At the DFT (r2SCAN) level, monoclinic Zr<sub>3</sub>VMoC<sub>5</sub> [No. 8] shows a volume of 11.6 Å³ per atom.
According to r²SCAN+rVV10, trigonal TiSn<sub>2</sub>Pt<sub>2</sub>Se<sub>10</sub> [No. 156] (+2.4% uniaxial strain along [1-100]) has a volume of 23.6 Å³ per atom.
According to r²SCAN+SOC, trigonal Ca<sub>2</sub>TeF<sub>2</sub> [No. 164] (-1.5% biaxial strain in the (11-20) plane) has a volume of 20.5 Å³ per atom.
According to r²SCAN+SOC, hexagonal Y<sub>3</sub>RuGa<sub>3</sub>Ge<sub>2</sub> [No. 189] has a volume of 19.7 Å³ per atom.
According to rVV10, C31H27NO [P1] (+1.2% biaxial strain in the (100) plane) has a volume of 9.2 Å³ per atom. In the lab, unstrained C31H27NO (P1) shows a volume of 9.54 Å³/atom (293 K, diffraction).
According to PET-OMat-S (machine-learned potential), monoclinic Au<sub>2</sub>AgPd<sub>2</sub>Zn<sub>2</sub> [No. 12] has a volume of 16.1 Å³ per atom.
According to r²SCAN+D3(BJ), hexagonal NbW<sub>3</sub>Se<sub>6</sub>Te<sub>2</sub> [No. 187] has a volume of 21.9 Å³ per atom.
According to DFT-PBEsol, hexagonal La<sub>6</sub>CuAuAl<sub>6</sub>Si<sub>4</sub> [No. 189] (+1.5% biaxial strain in the (0001) plane) has a volume of 22.0 Å³ per atom.
At the DFT-PBEsol level, monoclinic La<sub>2</sub>Ni<sub>2</sub>O<sub>5</sub> [No. 15] (at 4 GPa) (remark: doubtful) shows a volume of 11.8 Å³ per atom.
At the SOGGA11 level, Hg3ZnSe4 [Amm2] shows a volume of 30.4 Å³ per atom.
According to DFT (r2SCAN), LaNi3PtIn6 [Amm2] has a volume of 19.4 Å³ per atom.
According to DFT (r2SCAN), tetragonal GeIn<sub>2</sub>Te<sub>4</sub> [No. 119] has a volume of 30.6 Å³ per atom.